Computed values

1. AlIn3P3Sb (R3m): DFT (LDA) computed bandgap 0.26 eV
2. CrB-type WB: r²SCAN-L atomic volume 10.4 Å3/atom [expt.: WB (I41/amd): volume = 10.27 Å³/atom (diffraction)]
3. In2NAs (P3m1), (10-10) in-plane biaxial strain of +3%: DFT-PBEsol (remark: doubtful) avg. Fermi velocity v_F 3.614 10⁵ m/s
4. SiSn (R-3m): hybrid DFT (HSE06) atomic volume 27.1 Å3/atom
5. NaRb2P (P63/mmc): hybrid DFT (HSE06) atomic volume 34.2 Å3/atom
6. MoTiSe4 (P-6m2): r²SCAN+rVV10 (remark: without LO-TO splitting) top zone-centre optical mode 341 cm⁻¹
7. Hf3TiO8 (P-43m): DFT (LDA) heat of formation -3.76 eV per atom
8. Pd9AlSn2 (P-3m1): TM atomic volume 15.3 Å3/atom
9. GaAgPt2 (I4/mmm): hybrid DFT (HSE06) near-Fermi-level density of states (DOS, window half-width ≈ 0.2 eV) 0.198 states/eV per atom, avg. Fermi velocity v_F 12.40 10⁵ m/s
10. ZnCd2 (Fm-3m): hybrid DFT (HSE06) arithmetic mean of the Voigt and Reuss shear moduli 14.19 GPa, polycrystalline Young's modulus (Hill) 38.69 GPa, elastic stiffness coefficient c11 64.24 GPa, elastic stiffness coefficient c12 38.56 GPa, elastic stiffness coefficient c44 15.17 GPa, Poisson's ratio from the Hill-averaged bulk and shear moduli 0.363
11. AgNbTa (P4/nmm): PET-MAD-S 1.6 (machine-learned potential) arithmetic mean of the Voigt and Reuss shear moduli 36.02 GPa, polycrystalline Young's modulus (Hill) 99.15 GPa, elastic stiffness coefficient c11 163.1 GPa, elastic stiffness coefficient c12 131.4 GPa, elastic stiffness coefficient c13 113.2 GPa, elastic stiffness coefficient c33 162.3 GPa
12. ZnPb4S3Se2 (R3m): LAK computed direct gap E_g,dir 1.329 eV
13. Al4P3As (R3m): OFR2 hole eff. mass (directional harmonic avg.) 0.361 m_e
14. Al2Ti (Pmmn): DFT-PBEsol e-ph coupling constant 0.652, electronic mean free path ℓ at room temperature 4.971 nm
15. TlMgSb (P4/nmm): DFT-PBEsol (remark: doubtful) direction-averaged optical dielectric constant 27.86, lattice thermal conductivity at room temperature, averaged over x, y and z 1.254 W m⁻¹ K⁻¹, κ_L (⊥ c, 300 K) 1.524 W m⁻¹ K⁻¹, lattice thermal conductivity parallel to c (300 K) 0.715 W m⁻¹ K⁻¹, direction-averaged lattice contribution to the thermal conductivity at room temperature with every element isotopically pure 1.266 W m⁻¹ K⁻¹, direction-averaged n(0) 5.278
16. BeO (P42/mnm): DFT (r2SCAN) (remark: without LO-TO splitting) top zone-centre optical mode 989 cm⁻¹ [expt.: BeO (bromellite, P63mc): highest zone-centre phonon = 1097 cm⁻¹ (Raman)]
17. Sn3Si7 (I-4m2), (001) in-plane biaxial strain of -0.5%: DFT (LDA) near-Fermi-level density of states (DOS, window half-width ≈ 0.2 eV) 0.145 states/eV per atom, energy difference ΔE with respect to the unstrained lattice 0.501 meV/atom, half-trace of the in-plane stress tensor (compression negative) -0.621 GPa
18. antifluorite Mg2C, (110) in-plane biaxial strain of +0.75%: DFT (r2SCAN) lowest optical-branch frequency at the BZ center (negative for an imaginary mode) 371.0 cm⁻¹, direction-averaged optical dielectric constant 7.848, direction-averaged n(0) 2.801
19. Zn2Au3 (Immm), at the lattice parameters of Au3Cu2: DFT-PBEsol mean NN distance 2.644 Å, mean distance d_avg of the 14 nearest atoms from the Zn site 2.855 Å
20. GaIn3P3Sb (R3m): PBE0 computed bandgap 1.37 eV
21. Hf3Se2 (I4/mmm): r²SCAN+D3(BJ) (remark: without LO-TO splitting) top zone-centre optical mode 199 cm⁻¹
22. GaS (Pnnm): DFT (r2SCAN) theoretical density 3.700 g/cc, mean NN distance 2.318 Å, lattice constant a 5.476 Å, cell parameter along the b axis 9.135 Å, c lattice constant 3.653 Å, mean distance d_avg of the 4 nearest atoms from the Ga site 2.357 Å [expt.: GaS (hexagonal (lamellar), P63/mmc): density = 3.86 g/cm³]
23. SnMgAg (I4mm): BEEF-vdW atomic volume 22.4 Å3/atom
24. Y2SSe2 (C2/m), on the lattice of Sc2SSe2: TASK computed bandgap 1.57 eV